Computed values

GaB3N2As2 (space group Pmm2), pressurized to 4 GPa; hybrid DFT (HSE06); theoretical direct band gap: 1.456 eV
rock-salt NaBr (space group Fm-3m); PBEsol+D3; theoretical direct band gap: 4.303 eV [measured: band gap = 7.7 eV (single crystal)]
RbCaBr2I (space group Pmma); DFT-PBE; theoretical direct band gap: 3.535 eV
ordered MoS0.5Se1.5 (space group P3m1), (0001) plane strained biaxially by +2%, remaining dimensions unchanged; DFT-PBEsol; theoretical direct band gap: 0.933 eV
tetragonal perovskite PbTiO3, (110) biaxial strain, ε = +2%; GW (G₀W₀@PBE); theoretical direct band gap: 4.027 eV
tetragonal NaNbO3 (space group P4/mbm), (100) plane strained biaxially by +1%, remaining dimensions unchanged; DFT (LDA); theoretical direct band gap: 1.780 eV [measured: unstrained NaNbO3 (Pbcm): smallest direct gap = 4.45 eV (295 K, spectroscopic ellipsometry)]
Sr2SnTiO6 (space group I4/m); DFT-PBEsol; theoretical direct band gap: 3.091 eV
HfSSe, sheet; DFT-PBEsol; theoretical direct band gap: 1.525 eV
GaAlAsSb (space group Pmm2); hybrid DFT (HSE06) (remark: doubtful: the step to a band edge, which was taken from another method's bands, may not hold here); theoretical direct band gap: 1.054 eV
ordered Ge0.5Si0.5O2 (space group P21), (001) biaxial strain, ε = -1.6%; HSE06@PBE; theoretical direct band gap: 6.122 eV
wurtzite Si0.5Ge0.5 (space group P63mc); revPBE; theoretical direct band gap: 0.519 eV
calcite-type AlBO3; HSEsol; theoretical direct band gap: 7.905 eV